{"compound": "V4Pd4AgAu3", "space_group": "#5", "method": "r²SCAN", "density of states within about 0.4 eV of the Fermi level [states/eV per atom]": 0.854, "spin polarisation near the Fermi level [%]": 34.15, "largest spin moment on one atom [μB]": 1.478}
{"compound": "Mo2WSnS8", "space_group": "#38", "method": "r2SCAN+D3(BJ)", "computed band gap [eV]": 0.00}
{"compound": "Mg2PbF6", "space_group": "P-31m", "method": "r²SCAN", "computed band gap [eV]": 5.82}
{"compound": "Cs2RbSbF6", "space_group": "#87", "method": "PBEsol", "hole mass (harmonic mean over directions) [m_e]": 2.095}
{"compound": "La4RuAg2", "space_group": "#12", "system": "at 6 GPa", "method": "r2SCAN+SOC", "density of states within about 0.2 eV of the Fermi level [states/eV per atom]": 0.738}
{"compound": "Sc2GeTe", "space_group": "#156", "method": "r²SCAN", "density of states within about 0.2 eV of the Fermi level [states/eV per atom]": 0.454}
{"compound": "Rb2LiAuH6", "space_group": "#139", "system": "-0.5% uniaxial strain along [100]", "method": "HSE06", "computed smallest direct gap [eV]": 3.859}
{"compound": "6H-carborundum", "space_group": "#186", "method": "DD-RSH-CAM", "computed band gap [eV]": 3.15, "experiment": "band gap 3.0 eV (6H, indirect)"}
{"compound": "ZnY2Pd3", "space_group": "#123", "system": "-2% biaxial strain in the (001) plane", "method": "SG4", "volume [Å³ per atom]": 18.3}
{"compound": "Nb2TaSiGe5", "space_group": "#5", "system": "+2.4% biaxial strain in the (001) plane, other dimensions held", "method": "r²SCAN", "mean distance to the nearest neighbour [Å]": 2.650, "shortest distance from Nb to its first shell of neighbours [Å]": 2.655, "longest distance from Nb to its first shell of neighbours [Å]": 2.961}
{"compound": "Sc2Ru3Co", "space_group": "#166", "method": "r²SCAN", "energy of formation [eV per atom]": -0.38}
{"compound": "Nb3CN2", "space_group": "#71", "system": "+1.5% shear strain between [010] and [001]", "method": "r²SCAN", "density of states within about 0.2 eV of the Fermi level [states/eV per atom]": 0.345, "energy relative to the unstrained cell [meV/atom]": 1.095, "shear stress [GPa]": 2.117}
{"compound": "NiZn2Al", "space_group": "#194", "method": "OFR2", "volume [Å³ per atom]": 13.4}
{"compound": "Bi2Te3", "space_group": "R-3m", "system": "at 1 GPa", "method": "PET-OMAD-S (machine-learned potential)", "volume [Å³ per atom]": 31.4, "experiment": "Bi2Te3 (R-3m) at ambient pressure: volume 33.87 Å³/atom (diffraction)"}
{"compound": "Mg3HfRh8", "space_group": "#156", "method": "AM05", "density of states within about 0.4 eV of the Fermi level [states/eV per atom]": 0.722}
{"compound": "ScMnPd2", "space_group": "#123", "method": "r²SCAN", "density of states within about 0.2 eV of the Fermi level [states/eV per atom]": 0.452, "mean Fermi velocity [10⁵ m/s]": 4.388, "spin polarisation near the Fermi level [%]": -73.94, "largest spin moment on one atom [μB]": 4.006}